First-principles data

crystal & space group & case & theory & remark & result & experimental value \\
\hline
CuIn$_3$(110) slab & P2$_1$/m, #11 & 10.6 Å thin film & r²SCAN & - & workfunction 4.01 eV & - \\
TaPd & P4/mmm & - & SevenNet-0 (machine-learned potential) & - & elastic stiffness constant C$_{11}$ 181.9 GPa; elastic stiffness constant C$_{12}$ 190.0 GPa; elastic stiffness constant C$_{13}$ 201.2 GPa; elastic stiffness constant C$_{33}$ 309.6 GPa; elastic stiffness constant C$_{44}$ 69.56 GPa & - \\
YRhPdZn(110) slab & F$\bar{4}$3m, #216 & 4.5 Å thin film & r2SCAN+D3(BJ)-ATM & - & density of states within about 0.2 eV of the Fermi energy 0.402 states/eV per atom & - \\
Ba$_6$NiCu & P$\bar{3}$1c, #163 & cobalt-on-nickel substitution, 1-in-4 replacement & HSE & - & ΔE$_{sub}$ 1.59 eV & - \\
SnGeS$_3$ & P2$_1$/c, #14 & - & HSE & - & theoretical E$_{gap}$ 2.15 eV & band gap 2.23 eV \\
NaTaN$_2$(110) slab & I$\bar{4}$2d, #122 & 3.8 Å thin film & r²SCAN & - & ionization energy 4.06 eV & - \\
Sc$_3$NiZn$_2$(110) slab & P4/mmm, #123 & 9.1 Å thin film & GGA-PBEsol & - & workfunction 3.73 eV & - \\
V7Fe6 & R-3m & (10-11) surface, 4.0 Å film & GGA-PBEsol & doubtful & average distance from each atom to its closest neighbor 2.280 Å; height difference between the highest and lowest nuclei in the film 3.118 Å; shortest interatomic distance d$_{min}$ 2.187 Å & - \\